Computed values

crystal; space group; system; theory; remark; result; measured
AuScSe₂; R-3m; (01-12) surface plane; r²SCAN+rVV10; -; specific surface energy 0.4 J/m^2; -
CsN₂₁O₆Ti₂₄; C2/m; -; r2SCAN; -; "shear modulus 60 GPa; modulus of elasticity 157 GPa"; -
Ta₅Zn; Cmmm; (110) surface plane; r2SCAN; -; r2SCAN E_ads(H₂O, molecular) -1.19 eV; -
WMn4Ni8Cd8; P4/m; -; r2SCAN; -; "shear modulus 33 GPa; modulus of elasticity 81 GPa"; -
Al₂O₆W; Pnma; -; r2SCAN; -; ΔEf -2.9 eV atom⁻¹; -
GeKNa₃Nb₂O₁₂Te; C2/m; -; PBEsol; -; ΔEf -2.0 eV atom⁻¹; -
CsN₂Nb; I-42d; (100) surface plane; r2SCAN; -; ionisation energy 2.9 eV; -
CsPd₁₀Sn₂Te₄; P4/mmm; -; r²SCAN+rVV10; -; net magnetization 0.0 μB/atom; -
C₃InK₅N₆; P1; (10-2) surface plane; r²SCAN+rVV10; may be polar; specific surface energy 0.3 J/m^2; -
ilmenite-type GeO₃Zn; R-3; -; r2SCAN; -; bulk modulus B0 195 GPa; -
Ga(NH3)(NH2)F2; Pc; -; r²SCAN+rVV10; -; atomic volume 8 Å^3/atom; -
Ge₁₃Li₃Mg₂₂Zr; R3; -; r2SCAN; -; calculated energy gap 0.0 eV; -
Hf3ZrCN3; Pm-3m; -; r2SCAN; -; "shear modulus 185 GPa; modulus of elasticity 452 GPa"; -
AsPdZr; Pmmn; -; r2SCAN; -; net magnetization 0.0 μB/atom; -
CuNi₂Si; P4/mmm; -; r2SCAN; -; "shear modulus 57.8 GPa; modulus of elasticity 158 GPa"; -
AsGa; Pnma; -; vdW-DF3-opt2; -; atomic volume 27 Å^3/atom; AsGa (F-43m): volume 22.59 Å³/atom (diffraction)
BaTaN2; P4/nmm; (001) surface; r²SCAN+rVV10; -; electron work function 3.1 eV; -
ordered Sr₀.₂₅Ca₀.₇₅TiO₃; Pm; -; G0W0 with spin-orbit coupling; -; calculated energy gap 4.2 eV; -
MgSb₂Sn; I-42d; (110) surface plane; r²SCAN+rVV10; -; ionisation energy 5.1 eV; -
LaO₄Ta; I4₁/a; -; DD-r²SCANH with spin-orbit coupling; -; calculated energy gap 7.4 eV; -
CoTa; R-3m; (0001) surface plane; r2SCAN; -; Ead of F using r²SCAN -1.98 eV; -
GaNiTa; F-43m; -; HSE06; -; calculated energy gap 0.5 eV; -
O₃W; P2₁/c; -; r2SCAN; -; net magnetization 0.0 μB/atom; -
Cs₄Se₄Zn; P2₁/m; (101) surface plane; r²SCAN+rVV10; -; specific surface energy 0.2 J/m^2; -
Ge₆Ni₁₆SnY₆; Fm-3m; -; r2SCAN; -; ΔEf -0.5 eV atom⁻¹; -
Ca₂GeI₂Sr; C2/m; -; G0W0@r²SCAN (with r²SCAN's spin-orbit coupling added); -; "calculated lowest direct energy gap at the G0W0 level including spin–orbit interaction 1.62 eV; calculated difference between the direct and fundamental band gaps (G0W0+SOC) 0.13 eV"; -
BaSb₂Zr; I-42d; -; HSE06+D3; without spin-orbit coupling; calculated energy gap 0.1 eV; -
SrSn; Cmcm; -; r2SCAN; -; average formation energy E_f for a vacancy set 1.19 eV; -
NaLiBe3O4; I4/m; -; HSE06; -; calculated min. direct gap 7.68 eV; -
AlB₆V₂; P6/mmm; -; r2SCAN; -; ΔEf -0.5 eV atom⁻¹; -
CrMn₂O₆Sb; R32; -; r²SCAN+U; -; "mass density 5.64 g/cm3; E_hull (compound itself excluded from the hull) 89 meV/atom"; -
Li2CuSnBS5; C2221; Ni on Cu's site; the study of a defect (r²SCAN, against HSE06's band edges); -; ΔHf of the defect at EF = E_VBM + Eg/2 in its most favorable growth limit 0.37 eV; -